{"formula": "Ca₂HfO₄", "sg": "Pbam, orthorhombic", "xc": "MACE-MPA-0 (machine-learned potential)", "E_f [eV per atom]": -3.42}
{"formula": "KHfBr3", "sg": "P63/mmc", "xc": "MS-B86bl", "average DOS within approximately ±0.4 eV of the Fermi level [states/eV per atom]": 0.365}
{"formula": "RbKMgH4", "sg": "I4mm", "xc": "DFT-PBEsol", "computed largest eigenvalue gap in the neighborhood of the Fermi level [eV]": 3.217, "computed occupied-unoccupied gap [eV]": 3.217}
{"formula": "antiperovskite Cr₃PtN", "xc": "WC", "remark": "not the ground state; doubtful", "average DOS within approximately ±0.4 eV of the Fermi level [states/eV per atom]": 1.249}
{"formula": "Ti3CoZn2", "sg": "P4/mmm", "case": "(110) surface, 8.5 Å film", "xc": "DFT-r2SCAN", "average nearest-neighbor distance ⟨d_NN⟩ [Å]": 2.576, "film thickness (nucleus to nucleus) [Å]": 6.655, "shortest interatomic distance [Å]": 2.390}
{"formula": "MgVI₄", "sg": "R3̄m, rhombohedral", "xc": "r²SCAN+D3(BJ)-ATM", "highest spin magnetic moment among all atomic sites [μB]": 2.825}
{"formula": "Fr₂AgAuCl₆", "sg": "I4/mmm, tetragonal", "case": "(100) slab, 3.6 Å thick", "xc": "DFT-PBEsol", "computed energy band gap [eV]": 1.31}
{"formula": "Zn₂SiO₄ phase II", "case": "substitutional scandium on the zinc site, 1 out of 8", "xc": "SOGGA", "substitution energy [eV]": -2.73}
{"formula": "MnCo₂Ge", "sg": "I4/mmm, tetragonal", "xc": "r²SCAN+rVV10", "computed energy band gap [eV]": 0.00, "observed": "MnCo2Ge (L21 Heusler, Fm-3m): band gap = 0 eV (metallic, no gap)"}
{"formula": "Al2Si2SO5", "sg": "Cm", "xc": "DFT-HSE06", "mean nearest-neighbour (NN) separation for oxygen [Å]": 1.668, "mean nearest-neighbour (NN) separation for sulfur [Å]": 2.112}
{"formula": "Y₂Nb₃C₄", "sg": "C2/m, monoclinic", "xc": "DFT-r2SCAN", "average DOS within approximately ±0.4 eV of the Fermi level [states/eV per atom]": 0.317}
{"formula": "Hf2RuRh", "sg": "Fm-3m", "case": "Pd substituting for Rh, 1 in 8", "xc": "MS-PBEl", "remark": "doubtful: it includes the strain energy of another functional's geometry", "substitution energy [eV]": 0.52}
{"formula": "Sc₂PdAg", "sg": "Fm3̄m, cubic", "case": "(110) slab, 4.7 Å thick", "xc": "DFT-PBEsol", "average DOS within approximately ±0.2 eV of the Fermi level [states/eV per atom]": 0.987}
{"formula": "PtPd3Ni4", "sg": "C2/m", "case": "Au substituting for Pd (next to 8 Ni and 4 Pd), 1 in 12", "xc": "DFT-r2SCAN", "avg. dopant–NN distance (12 neighbors) [Å]": 2.677}
{"formula": "Mo₂RuAl₅", "sg": "P4/mmm, tetragonal", "case": "substitutional iron on the ruthenium site, 1 out of 4", "xc": "optB88-vdW", "remark": "doubtful", "net spin magnetic moment per cell [μB]": 1.315}
{"formula": "HoTlS₂", "sg": "R3̄m, rhombohedral", "xc": "DFT-PBEsol", "remark": "not the ground state", "lattice constant a [Å]": 3.962, "lattice parameter c [Å]": 21.83, "ρ [g/cm^3]": 7.273, "average nearest-neighbor distance ⟨d_NN⟩ [Å]": 2.826, "shortest interatomic distance [Å]": 2.715, "observed": "a = 4.04, c = 22.46 Å (alpha-NaFeO2 type)"}